* orthorhombic Pb3Mg2S3Se2 (Imm2), at 4 GPa: HSE06 average volume per atom 22.8 A^3/atom
* cubic Al4RuCo3 (Im-3m): PBEsol N(E) within ~0.2 eV of EF 0.282 states/eV per atom
* tetragonal Mn5WSc4 (P4/mmm): PBEsol+DMFT largest paramagnetic-state d-shell local moment at long times 2.311 μ_B, maximum short-time (τ = 0) d-shell moment 2.806 μ_B
* triclinic C20H10N4O2 (P-1), at 4 GPa: rVV10 harmonic mean of the directional hole effective masses 2.296 m0
* tetragonal Ni2PtMnW2 (P4mm): r2SCAN (remark: not the ground state) N(E) within ~0.2 eV of EF 0.560 states/eV per atom, degree of spin polarisation around EF 1.96 %, G_Hill 89.59 GPa, polycrystalline Young's modulus (Hill) 238.9 GPa, second-order elastic constant C11 455.6 GPa, second-order elastic constant C12 113.9 GPa
* triclinic C10H14O4Pt (P-1), at 2 GPa: rev-vdW-DF2 me* 2.41 m0
* La4Ge2SSe (Cmmm), at 1 GPa: AM05 N(E) within ~0.2 eV of EF 0.300 states/eV per atom
* TiZn7 (Fm-3m): r2SCAN bulk modulus K 98 GPa
* trigonal In2Mg2S3Te2 (P-3m1): BEEF-vdW harmonic mean of the directional hole effective masses 0.292 m0, G_Hill 9.61 GPa, polycrystalline Young's modulus (Hill) 24.92 GPa, second-order elastic constant C11 58.86 GPa, second-order elastic constant C12 27.22 GPa
* rhombohedral NbRbO3 (R3m), on the lattice of KNbO3: PBEsol second-order elastic constant C33 280.1 GPa, second-order elastic constant C44 44.80 GPa, Voigt-Reuss-Hill Poisson ratio ν_VRH 0.335, longitudinal wave velocity of the polycrystalline aggregate 6.318 km s⁻¹, transverse elastic wave velocity in the polycrystal 3.149 km s⁻¹, Debye temperature from elastic constants 449.5 K
* cubic Xe (Fm-3m), at 4 GPa: mTASK harmonic mean of the directional hole effective masses 0.966 m0
* orthorhombic Fe4ULiAs4 (Cmmm): PBEsol+SOC (remark: doubtful) net magnetic moment μ 0.00 μB per atom
* trigonal In2AuNi2 (P3m1): PET-OMat-S (machine-learned potential) average volume per atom 17.4 A^3/atom
* Sb2AsTe (C2/m), P2/m order with 50% unlike pairs: mTASK (remark: doubtful: a label or description may not fit the structure that was computed) N(E) within ~0.4 eV of EF 0.489 states/eV per atom
* Nb6MnTl (Pm-3): LDA computed VBM–CBM gap 0.00 eV
* Ruddlesden-Popper Sr2SnO4 (I4/mmm), at 3 GPa: TASK me* 0.43 m0
* monoclinic C4O2S4 (P2_1/c), at 1 GPa: HSE06+D3 a-axis lattice constant 3.854 angstrom, unit-cell parameter b 10.66 angstrom, lattice constant c 8.124 angstrom, theoretical density 2.122 g cm⁻³, average nearest-neighbor distance 1.441 angstrom, min. O–1NN distance 1.210 angstrom; vs observed: C4O2S4 (P21/c): a = 3.932, b = 10.886, c = 8.3 Å (on the paper's own axes)
* 6H-ZnS: GLLB-SC me* 0.20 m0; vs observed: ZnS (phase not stated): electron mass = 0.27 m_e (300 K, zincblende and wurtzite not distinguished)
* orthorhombic SnCoCuAg (Pmmm), +4.5% shear strain between [010] and [100]: PET-OMAD-S (machine-learned potential) lowest q = 0 optical phonon frequency ν_opt (minus sign if imaginary) 81.89 cm^-1
* orthorhombic BiLi9Sb2 (Immm): HSE06 average volume per atom 17.7 A^3/atom
* rhombohedral ZnPd2PtSc4 (R-3m): r2SCAN a-axis lattice constant 4.662 angstrom, lattice constant c 22.92 angstrom, theoretical density 7.542 g cm⁻³, average nearest-neighbor distance 2.827 angstrom
* trigonal Mg7CdS6Se2 (P3m1): r2SCAN average volume per atom 23.8 A^3/atom
* monoclinic HfCaSiO5 (C2/c): SCAN0 computed VBM–CBM gap 7.77 eV
* monoclinic Pb8S5SeTe2 (P2/m): PBEsol average volume per atom 27.8 A^3/atom